rock-salt LaS (space group Fm-3m), +2% biaxial strain in the (001) plane; PBE+D3(BJ); volume per atom: 25.5 A^3/atom; vs lab value: unstrained LaS (Fm-3m): volume = 24.24 Å³/atom (diffraction)
orthorhombic O6Si2Ti (space group #21), P2 site ordering, fraction of unlike pairs = 67%; PBE; volume per atom: 16.1 A^3/atom
Ge4Si (space group C2/m), +1.6% biaxial strain in the (100) plane; Tersoff (force field); volume per atom: 22.6 A^3/atom
hexagonal Co5Gd (space group #191), -4.5% uniaxial strain parallel to [0001]; PBE; volume per atom: 13.8 A^3/atom; vs lab value: unstrained Co5Gd (P6/mmm): volume = 14.16 Å³/atom (diffraction)
orthorhombic Co2MgO4 (space group #59), -2.4% isotropic strain within the (100) plane; r2SCAN; volume per atom: 9.1 A^3/atom
cubic Cu2NiSn (space group #216); PBE; volume per atom: 14.0 A^3/atom; vs lab value: Cu2NiSn (Fm-3m): volume = 13.26 Å³/atom (diffraction)
α-quartz SiO2 (space group P3221), +0.5% biaxial strain in the (0001) plane; non-SCC DFTB (tight binding); volume per atom: 12.4 A^3/atom; vs lab value: unstrained SiO2 (P3221): volume = 12.56 Å³/atom (diffraction)
CeYCo6B4 (space group P6/mmm), +3% biaxial strain in the (0001) plane; r2SCAN; volume per atom: 11.1 A^3/atom
trigonal NbS2Se2W (space group #156); r2SCAN+rVV10; volume per atom: 20.2 A^3/atom
monoclinic C6Mo2Ta3V (space group #6), -4.5% isotropic strain within the (100) plane; SevenNet-0 (machine-learned potential); volume per atom: 10.4 A^3/atom
rhombohedral C4NbTaVZr (space group #160), +3% isotropic strain within the (0001) plane; PET-OMat-S (machine-learned potential); volume per atom: 11.6 A^3/atom
tetragonal Cu4Ga4NiPd (space group #99); PW91; volume per atom: 13.7 A^3/atom